Simulation summary

GeS, two-dimensional crystal / LDA / theoretical electronic band gap: 1.63 eV
modified spinel Mg2SiO4, uniaxial [001] strain of +1% / rigid-ion Morse (force field) / atomic volume: 9.9 Å3/atom; vs lab value: unstrained Mg2SiO4 (Imma): volume = 9.61 Å³/atom (diffraction)